Simulation summary

TiNi2ZnSb2 in R3m was studied in r2SCAN, where its ΔE_f equals -0.46 eV atom⁻¹.
Within r2SCAN, FeBaKH₇ in P-4 (treated as non-magnetic) is found to have a ΔE_f of -0.33 eV atom⁻¹.
TaCaBO₅ in C2/c was studied in r2SCAN, where its magnetic moment per atom equals 0.00 μB/atom.
Cr₃Si₁₁O₁₆Se₉ in C2/m was studied in r2SCAN+rVV10, where its compression modulus equals 50 GPa.
Within r2SCAN, Ga₇Y₁₂ in Im-3 is found to have a ΔE_f of -0.47 eV atom⁻¹.
Tl₄PtCs₄ in P-43m was studied in PBE, where its ΔE_f equals -0.04 eV atom⁻¹.
Within r2SCAN+rVV10, InCuRb₂Br₆ in Fm-3m is found to have a mean atomic volume of 29.9 A^3/atom.
Within r2SCAN+rVV10, TlCsO₂ in Pbca is found to have a ΔE_f of -1.14 eV atom⁻¹.
HgBi₂Te₄ in P-3m1 was studied in r2SCAN+rVV10, where its ΔE_f equals -0.21 eV atom⁻¹.
Within r2SCAN+rVV10, K2NbRhP2 in Ibam (remark: the crystal is unstable) is found to have an energy released on O₂ uptake of 16.32 eV per molecule.
Within r2SCAN, Zr2Fe3Si in P63/mmc is found to have a mean atomic volume of 14.6 A^3/atom.
Within r2SCAN, Co₅Ta in F-43m is found to have a magnetic moment per atom of 1.26 μB/atom.
CoAgS₂ in R3m was studied in HSE06, where its computed electronic band gap equals 1.39 eV.
Within r2SCAN, Li2TiSiO5 in P4/nmm is found to have a mean atomic volume of 10.1 A^3/atom.
Within r2SCAN, Ni₁₂LiB₆ in R-3m is found to have a magnetic moment per atom of 0.00 μB/atom.
Tl4CdF6 in I4/mmm was studied in HSEsol, where its computed electronic band gap equals 3.68 eV.
Within r2SCAN, AlLiK₂N₂ in Ibam is found to have a ΔE_f of -0.56 eV atom⁻¹.
Ta₃Nd₂LaO₁₂ in Cmc2₁ was studied in r2SCAN+rVV10, where its shear modulus G equals 71 GPa and its Young's modulus (Y) equals 182 GPa.
Within HSE06, YO₂H₂F in P2₁/m is found to have a computed smallest direct gap of 6.54 eV.
HfAc₃As₅ in P6₃/m was studied in r2SCAN, where its magnetic moment per atom equals 0.00 μB/atom.
LaYCl6 in P-1 was studied in r2SCAN, where its ΔE_f equals -2.69 eV atom⁻¹.
Within r2SCAN+U, Co₄F₁₅ in P2/m is found to have a ΔE_f of -1.74 eV atom⁻¹.
Al₈Fe₄Sc in I4/mmm was studied in PBE, where its ΔE_f equals -0.42 eV atom⁻¹.
Re₄PrSi₂ in Cmmm was studied in PBE, where its mean atomic volume equals 17.3 A^3/atom.
pyrochlore In₂Pt₂O₇ was studied in r2SCAN, where its ΔE_f equals -1.29 eV atom⁻¹.
Within r2SCAN, stannite ZnCu₂GeS₄ is found to have a magnetic moment per atom of 0.00 μB/atom.
Within PBE, Cr5Si3B in P63/mcm (no spin) is found to have a compression modulus of 228 GPa.
PtCoFe in I4mm was studied in r2SCAN, where its largest atom-resolved magnetic moment equals 3.16 μB, its magnetisation μ_0M equals 1.64 T, its absolute DOS spin polarization at E_F equals 58 % and its energy change from FM to the most stable non-FM ordering equals 37 meV per magnetic atom.
Within r2SCAN+D4, AuTeBr in P2₁/c is found to have a ρ of 7.61 g/cc and a formation energy with respect to competing phases of -20 meV atom⁻¹.
Mn₃V in Fm-3m was studied in r2SCAN, where its magnetic moment per atom equals 0.18 μB/atom.
Within r2SCAN+U, NaNi2SbO6 in P312 is found to have a computed electronic band gap of 1.37 eV.
Within r2SCAN+U, α-quartz BeF₂ in P3₁21 is found to have a mean atomic volume of 10.8 A^3/atom. In the lab, it shows a volume of 11.21 Å³/atom (100 K, diffraction).